ScZrSnC [P-3m1] / r2SCAN+SOC / volume 18.2 Å³ per atom
TaNbMo8 [Cmmm] / vdW-DF3-opt1 / volume 15.8 Å³ per atom
ordered PbSnSe$_{0.5}$STe$_{0.5}$ [Pmmm] / PBEsol / volume 27.3 Å³ per atom
CsBrF2 [R-3m], -1.5% biaxial strain in the (0001) plane / vdW-DF-C09 / volume 21.9 Å³ per atom
Zr$_3$ZnN [Pm-3m] / MS1 / volume 17.5 Å³ per atom
Na5Al2 [R-3m] / LDA / volume 25.3 Å³ per atom
WTiSi2C4 [P3m1] / PBEsol / volume 11.6 Å³ per atom
BaAg$_2$Sn$_2$ [I4/mmm], (100) biaxial strain, ε = +1.5% / HSE06 / volume 27.8 Å³ per atom [expt.: unstrained BaAg2Sn2 (I4/mmm): volume 26.26 Å³/atom (diffraction)]
Lu$_4$Se$_3$O$_4$ [Amm2] / r²SCAN / volume 17.0 Å³ per atom
ordered BaTe$_{0.25}$S$_{0.75}$ [Pm-3m] / PET-OMAD-S+D3(BJ) (machine-learned potential) / volume 33.4 Å³ per atom
ordered Mg$_{0.25}$Zn$_{0.75}$S$_{0.5}$Te$_{0.5}$ [C2] / PBEsol / volume 24.2 Å³ per atom
NbTi$_3$N$_4$ [Pmmm] / MACE-MPA-0 (machine-learned potential) / volume 9.9 Å³ per atom
Zn2GeSiAs4 [I-42m] / r2SCAN+rVV10 / volume 21.7 Å³ per atom
ordered Hg$_{0.75}$Zn$_{0.25}$S [I-42m] / PET-MAD-S 1.6 (machine-learned potential) / volume 24.3 Å³ per atom
Ti$_4$HfRu [P4/mmm] / r2SCAN+rVV10 / volume 17.0 Å³ per atom
MoO$_3$ [P6$_3$], (10-10) biaxial strain, ε = +1.2% / PBEsol / volume 12.4 Å³ per atom [expt.: unstrained MoO3 (Pnma): volume 12.68 Å³/atom (293 K, diffraction)]
TaRh$_2$Al [P4/mmm] / r²SCAN / volume 14.4 Å³ per atom
beta1-Ni$_3$Si / r2SCAN+rVV10 / volume 10.3 Å³ per atom
MoRu [Pmma] / PBEsol / volume 14.3 Å³ per atom
ordered ZnS$_{0.6}$Se$_{0.2}$Te$_{0.2}$ [R3m], (10-10) biaxial strain, ε = -1.5% / PBEsol / volume 21.1 Å³ per atom
AgIn [Cmcm] / HSE06 / volume 21.2 Å³ per atom
Fr$_2$SnCl$_4$ [I4/mmm] / HISS / volume 39.1 Å³ per atom
Cu$_2$FeCl$_4$ [I-42m] / r²SCAN / volume 21.9 Å³ per atom
K$_2$HfBrI$_5$ [I4mm] / r²SCAN / volume 41.7 Å³ per atom